[rev-vdW-DF2] ordered GaSe0.5S0.5 (R3m), 2D sheet, 1 layer thick: direction-averaged hole mass m_h (harmonic mean) = 2.990 m_0
[TASK] NaTaN2 (I-42d), (110) facet, 15.0 Å slab: theoretical minimum direct band gap = 2.609 eV
[LDA] CrSbS3 (Pnma): largest local spin magnetic moment μ_spin = 3.226 μ_B; vs observed: ordered moment 2.37 μB (for Cr, neutron powder diffraction)
[HSE06] Cu3IrIn8 (Pm-3m) (remark: doubtful): S-wave velocity of the polycrystalline material = 2.010 km/s, Debye temperature from elastic constants = 240.8 K
[vdW-DF-C09] Ti5VAu2 (P-4m2), neutral Au vacancy, 32 atoms per supercell, pure elements as reference (remark: doubtful: it includes the strain energy of another functional's geometry): formation enthalpy = 4.66 eV
[r²SCAN+D3(BJ)] Y5Cu4Ga (P4/mmm), (110) facet, 9.7 Å slab: vacuum work function = 3.35 eV
[PBEsol] La2CoPt3Ge4 (C222): average DOS within approximately ±0.4 eV of the Fermi level = 0.550 states/eV per atom, spin polarisation near the Fermi level = -1.76 %, largest local spin magnetic moment μ_spin = 1.064 μ_B
[PBEsol] cubic spinel ZnGa2O4, Co substituting for Zn, substitution level 1/4: theoretical E_LUMO − E_HOMO = 0.360 eV
[r²SCAN+SOC] Pd3Pt2NiGe3 (Pm), Si substituting for Pt (4-fold site), substitution level 1/8 (remark: doubtful: it includes the strain energy of another functional's geometry): substitution energy E_sub = 2.17 eV
[SOGGA] SrAuP (I-4m2), neutral O in an interstitial position, 30-atom supercell: average DOS within approximately ±0.4 eV of the Fermi level = 0.219 states/eV per atom
[HSE06@PBE] stishovite (SiO2), (100) facet, 10.5 Å slab: theoretical bandgap = 6.74 eV; vs observed: bulk SiO2 (P42/mnm): optical gap 8.75 eV (single crystal, 290 K, optical absorption threshold)
[HSEsol] spinel MgV2O4 (Fd-3m) (remark: not the ground state): largest local spin magnetic moment μ_spin = 1.862 μ_B; vs observed: ordered moment 0.47 μB (for V, the component along c, at a low temperature, by neutron diffraction, on a single crystal)